## Ag2PbS3 (space group Cmc21)
SevenNet-0 (machine-learned potential) results
mean atomic volume: 25.9 Å3/atom

## Cs2MgH4 (space group I4/mmm)
vdW-DF2 results
E_form: -0.37 eV/atom

## CsRbCd2P2 (space group P4mm), +1.6% (001) biaxial strain
r2SCAN results
mean atomic volume: 29.5 Å3/atom

## AgBC4P4 (space group P-43m)
r2SCAN results
static dielectric constant: 3.9

## SrTa2O6 (space group C2/m)
PBEsol results
remark: without LO-TO splitting
ω_max(Γ): 843 cm^-1

## 1T-NbSe2 (space group P-3m1), uniaxially strained by +0.75% along [1-100]
vdW-DF-cx results
mean atomic volume: 21.8 Å3/atom
experimental value: unstrained NbSe2 (P-6m2): volume = 22.24 Å³/atom (diffraction)

## Na2AlGaS3Te (space group P1)
r2SCAN results
static dielectric constant: 8.1

## CaY2Pt3 (space group P4/mmm)
PBEsol results
elastic tensor component C33: 139.2 GPa
elastic tensor component C44: 39.60 GPa
directionally averaged bare plasma frequency: 6.164 eV
ħω_p,ab: 6.205 eV
ω_p ∥ c: 6.082 eV
direction-averaged resistivity scaling figure of merit (ρ_0λ): 10.74 10⁻¹⁶ Ω m²

## Hf3ZrSn2 (space group P-4m2)
r2SCAN results
D_calc: 10.64 g cm⁻³
⟨d_NN⟩: 2.922 Å
a-axis length: 4.145 Å
c lattice constant: 7.852 Å
mean first-shell distance ⟨R⟩ for the Hf site: 3.154 Å

## SrZnSb (space group P63/mmc)
BEEF-vdW results
E_form: -0.55 eV/atom

## WC-type NbN
SevenNet-l3i5 (machine-learned potential) results
remark: without LO-TO splitting
ω_max(Γ): 540 cm^-1

## MgYSn2 (space group P4/mmm)
PBEsol results
direction-averaged resistivity scaling figure of merit (ρ_0λ): 10.96 10⁻¹⁶ Ω m²
resistivity–mean free path product in the basal plane: 9.950 10⁻¹⁶ Ω m²
ρλ figure of merit for c-axis transport: 13.77 10⁻¹⁶ Ω m²
Poisson's ratio from the Hill-averaged bulk and shear moduli: 0.312
aggregate compressional wave velocity V_P: 3.983 km/s
v_t (polycrystal): 2.083 km/s

## RbBaSb (space group F-43m)
PBEsol results
compression modulus: 20 GPa

## In2Ni2Te (space group P-6m2)
HSE06 results
remark: doubtful: it includes the strain energy of another functional's geometry
E_form: 0.01 eV/atom

## AgInSiS4 (space group I-4)
PBEsol results
lowest zone-centre optic mode frequency (negative when imaginary): 55.52 cm^-1
direction-averaged optical dielectric constant: 6.767
mean phonon thermal conductivity κ_ph at a temperature of 300 K: 3.202 W m⁻¹ K⁻¹
lattice thermal conductivity perpendicular to the c axis at 300 K: 3.280 W m⁻¹ K⁻¹
κ_L along the c axis at 300 K: 3.044 W m⁻¹ K⁻¹
orientation-averaged phonon thermal conductivity at 300 K for isotopically pure material: 3.221 W m⁻¹ K⁻¹

## HfZr2Ti3Nb3Pd3 (space group Cmm2)
r2SCAN results
mean atomic volume: 17.8 Å3/atom

## anticotunnite Li2O, +2.4% (001) biaxial strain
r2SCAN results
calculated minimum direct band gap: 6.314 eV

## Li2AgPSe4 (space group I-42m)
PBEsol results
direction-averaged optical dielectric constant: 7.191
polarization-averaged long-wavelength refractive index: 2.682

## Hf2FeRh (space group P4/mmm)
r2SCAN results
D_calc: 13.02 g cm⁻³
⟨d_NN⟩: 2.756 Å
a-axis length: 3.195 Å
c lattice constant: 6.443 Å
avg. NN distance at the Fe site (8 neighbors): 2.736 Å

## K2CdGeS4 (space group I-4)
rMS-RPBEl results
mean atomic volume: 29.4 Å3/atom

## CsHSe (space group P-1)
PBEsol results
static dielectric constant: 6.7

## MgPd2Zn (space group Cmmm)
r2SCAN results
E_form: -0.66 eV/atom

## Mg4IrRhSn2 (space group P-6m2)
MS-PBEl results
mean density of states in a window of roughly ±0.2 eV centred on E_F: 0.399 states/eV per atom

## InAl7As5Bi3 (space group R3m), at the lattice parameters of InAl7As5Sb3
PBEsol results
remark: without LO-TO splitting
ω_max(Γ): 366 cm^-1